When Fe5Co4Ni (alloy, Im-3m) is measured, the saturation moment per atom is 2.126 μB (300 K, VSM saturation at room temperature). PBEsol gives Fe5Co4Ni (P4/m, tetragonal) a net magnetic moment of 2.1 μB per atom.
PBEsol predicts that Rb2TiF5 (Immm, orthorhombic) has a net magnetic moment of 0.1 μB per atom.
HSE06 gives a (100)-oriented surface of Ni2PtF8 (C2/m, monoclinic) (film thickness 9.2 Å) (remark: not the ground state) a net magnetic moment of 0.4 μB per atom.
GAM gives MnNiS4 (C2/m) a net magnetic moment of 0.4 μB per atom.
r2SCAN predicts that Sr2MgRhO6 (I4/m, tetragonal) (remark: not the ground state) has a net magnetic moment of 0.3 μB per atom.
r2SCAN predicts that a (10-10)-oriented slab of CoSn (roughly 10 Å in thickness, outermost Sn sites occupied by Pb) has a net magnetic moment of 0.7 μB per atom.
r2SCAN predicts that a (11-20)-oriented surface of CoAs2O6 (P-31m, trigonal) (film thickness 7.2 Å) (remark: not the ground state) has a net magnetic moment of 0.3 μB per atom.
r2SCAN predicts that a (100)-oriented surface of Rb2NaMnF6 (I4/mmm, tetragonal) (film thickness 5.9 Å) has a net magnetic moment of 0.4 μB per atom.
rVV10 gives W2VSnS8 (Imm2) a net magnetic moment of 0.1 μB per atom.
r2SCAN predicts that a (101)-oriented surface of K2MnCl4Br2 (I4/mmm, tetragonal) (film thickness 11.3 Å) has a net magnetic moment of 0.3 μB per atom.
PBEsol predicts that the (110) surface of Ni5Cu (P4/mmm) (3.5 Å film) has a net magnetic moment of 0.6 μB per atom.
HSE06 predicts that Hf6MnAsP (P-6) has a net magnetic moment of 0.3 μB per atom.
r2SCAN gives a (110)-oriented surface of FeCoNi3 (I4mm, tetragonal) (film thickness 6.9 Å) a net magnetic moment of 1.4 μB per atom.
PBEsol gives a (11-20) film of W2C (about 10 Å thick, with V for the outermost W) a net magnetic moment of 0.2 μB per atom.
r²SCAN+rVV10 predicts that the (11-20) surface of InNiO3 (R3c) (10.4 Å film) has a net magnetic moment of 0.2 μB per atom.
HSE06 gives a (110)-oriented surface of TiIrCoSi (F-43m, cubic) (film thickness 8.3 Å) (remark: not the ground state) a net magnetic moment of 0.3 μB per atom.